{"compound": "Li4GeO4", "space_group": "Cmcm", "system": "neutral Ge vacancy, 36-atom cell, from the pure elements", "method": "r2SCAN", "remark": "doubtful: it includes the strain energy of another functional's geometry", "defect formation energy [eV]": 12.37}
{"compound": "SnSb2Te4", "space_group": "R-3m", "system": "two-dimensional structure, 2 layers thick", "method": "optB88-vdW", "theoretical band gap [eV]": 0.43}
{"compound": "SrCaZnWO6", "space_group": "Pc", "method": "PET-OMAD-S (machine-learned potential)", "bulk modulus [GPa]": 145}
{"compound": "ZrFePdSi2", "space_group": "I-4m2", "method": "PBEsol", "density of states within about 0.2 eV of the Fermi level [states/eV per atom]": 0.552}
{"compound": "Sc3BIn", "space_group": "R-3m", "method": "PBEsol", "volume [Å³/atom]": 20.0, "measured": "Sc3BIn (Pm-3m): volume 18.96 Å³/atom (diffraction)"}
{"compound": "ordered W0.5Mo0.5Al5", "space_group": "P312", "system": "neutral Mo on the Al site (Mo_{Al}) (site 2 of 5), 36-atom host supercell", "method": "PBE", "mean outward shift of the defect site's first shell of neighbours [Å]": 0.003, "largest shift of a host atom [Å]": 0.066}
{"compound": "BaSn3", "space_group": "P63/mmc", "system": "neutral Sn vacancy, 24-atom cell, Sn-rich", "method": "PET-OMat-S (machine-learned potential)", "defect formation energy [eV]": 0.40}
{"compound": "KBe2BO3F2", "space_group": "R32", "system": "Cl dopant on an O site (Cl_{O}), on 1 of 12 sublattice sites", "method": "r2SCAN", "theoretical widest gap near the Fermi level [eV]": 3.328, "theoretical gap between filled and empty levels [eV]": 2.379, "measured": "undoped KBe2BO3F2 (R32): optical gap 8.45 eV (UV absorption edge)"}
{"compound": "B2NP", "space_group": "Cm", "system": "Zn substituting for B (site 4 of 6), 16.7% Zn", "method": "PBEsol", "mean distance from the doped site to its nearest neighbour [Å]": 2.437, "change in volume per atom [%]": 49.34}
{"compound": "Li2MgSnGe2", "space_group": "R3m", "method": "PET-MAD-S 1.6 (machine-learned potential)", "elastic constant C44 [GPa]": 29.63}
{"compound": "kyanite (Al2SiO5)", "space_group": "P-1", "system": "neutral O vacancy (site 9 of 10), 32-atom cell, from the pure elements", "method": "MACE-MPA-0 (machine-learned potential)", "defect formation energy [eV]": 6.60}
{"compound": "PtSnS", "space_group": "P2_13", "system": "(001)-oriented surface, slab thickness = 6.1 Å", "method": "HSE06", "theoretical band gap [eV]": 1.42}